Calculated properties

PBEsol predicts that orthorhombic Pt5PdGe2Si (space group Amm2, #38) (at 9 GPa) has a volume of 14.3 Å³ per atom. PET-MAD-S 1.6 (machine-learned potential) predicts that Ge2Pb9C (space group P3m1) has a volume of 34.4 Å³ per atom. PBEsol predicts that monoclinic Nb2W2Mo (space group C2/m, #12) has a volume of 16.3 Å³ per atom. TPSS predicts that InSnTe2 (space group P4/mmm) (+1% biaxial strain in the (001) plane) has a volume of 32.0 Å³ per atom. r2SCAN gives tetragonal NbP (niobium phosphide) (space group I41md, #109) (-3% biaxial strain in the (001) plane) a volume of 15.4 Å³ per atom. PBE+D4+U predicts that cubic Cs2CuAlBr6 (space group Fm-3m, #225) has a volume of 29.2 Å³ per atom. PBEsol gives tetragonal Ag2In4Sn (space group I4mm, #107) a volume of 22.8 Å³ per atom. PBE gives TaNbS5 (space group Cm) a volume of 28.9 Å³ per atom. PBEsol predicts that hexagonal SnO2 (tin dioxide) (space group P6222, #180) has a volume of 22.7 Å³ per atom. In the lab, SnO2 (P42/mnm) shows a volume of 11.91 Å³/atom (diffraction). PBEsol predicts that orthorhombic ordered YIn1.5Al0.5N3 (space group Pmm2, #25) (at 4 GPa) has a volume of 12.3 Å³ per atom. PBE+D3(BJ) gives A-type lanthanum oxide (+2% uniaxial strain along [0001]) a volume of 16.5 Å³ per atom. Experimentally, unstrained La2O3 (Ia-3) has a volume of 18.62 Å³/atom (diffraction). PBEsol gives tetragonal ordered Ba0.5Sr0.5PbO3 (space group P4/mmm, #123) a volume of 15.4 Å³ per atom. PET-OMat-S (machine-learned potential) predicts that hexagonal RbCa4AsO3 (space group P-6m2, #187) (-1.6% uniaxial strain along [0001]) has a volume of 24.8 Å³ per atom. SevenNet-0 (machine-learned potential) gives monoclinic In3PAsSb (space group Cm, #8) (+3% uniaxial strain along [100]) a volume of 30.9 Å³ per atom. PBE gives tetragonal BaPbSr2Hf4O12 (space group I4/mmm, #139) (+0.5% biaxial strain in the (001) plane) a volume of 14.5 Å³ per atom. PBE+D3(BJ) gives MoReS2Se2 (space group P3m1) a volume of 18.1 Å³ per atom. RPBE predicts that ZB indium phosphide (-1% uniaxial strain along [111]) has a volume of 26.9 Å³ per atom. In experiments on unstrained InP (F-43m), the volume is 25.03 Å³/atom (diffraction). r2SCAN predicts that trigonal CaCd2P2 (space group P-3m1, #164) has a volume of 22.5 Å³ per atom. In the lab, it shows a volume of 22.28 Å³/atom (diffraction). PBE predicts that monoclinic LiCoF4 (space group P21/c, #14) (-1% uniaxial strain along [010]) has a volume of 11.1 Å³ per atom. Experiment gives unstrained LiCoF4 (P21/c) a volume of 10.65 Å³/atom (diffraction). r2SCAN predicts that ilmenite NaSbO3 (space group R-3) (+1% biaxial strain in the (0001) plane) has a volume of 13.1 Å³ per atom. When unstrained NaSbO3 (R-3) is measured, the volume is 12.92 Å³/atom (diffraction). AM05 gives trigonal ordered Hf0.5Zr0.5N (space group P3m1, #156) a volume of 11.5 Å³ per atom. PBE predicts that trigonal La2YLuO6 (space group P3m1, #156) has a volume of 15.1 Å³ per atom. MS2 gives tetragonal TiHfCN (space group P4/mmm, #123) a volume of 10.9 Å³ per atom. PBEsol gives tetragonal Mn2Ni (space group P4/nmm, #129) a volume of 10.4 Å³ per atom. MACE-MPA-0 (machine-learned potential) gives rhombohedral ordered Si1.5Ge1.5N4 (space group R3, #146) a volume of 10.7 Å³ per atom. PBE predicts that hexagonal YAgGe (space group P-62m, #189) (-1% uniaxial strain along [11-20]) has a volume of 21.0 Å³ per atom. PBEsol gives tetragonal MnFe2Al (space group I4/mmm, #139) (+2% biaxial strain in the (100) plane) a volume of 11.3 Å³ per atom. MACE-MPA-0 (machine-learned potential) gives PtNiAl2 (space group P21) a volume of 13.6 Å³ per atom. GFN1-xTB (tight binding) gives trigonal ordered W0.5Mo0.5S1.5Se0.5 (space group P3m1, #156) (remark: doubtful: it relaxed to a cell whose proportions differ from the given one's by over 8%) a volume of 17.7 Å³ per atom. PBEsol gives trigonal MoHfC2 (space group P-3m1, #164) a volume of 11.6 Å³ per atom. PET-OMAD-S (machine-learned potential) predicts that rhombohedral ZrSi2Nb2N5 (space group R3m, #160) has a volume of 9.8 Å³ per atom. PET-OMat-S (machine-learned potential) gives tetragonal ordered Cd0.2Mg0.8O (space group I-4m2, #119) a volume of 13.1 Å³ per atom.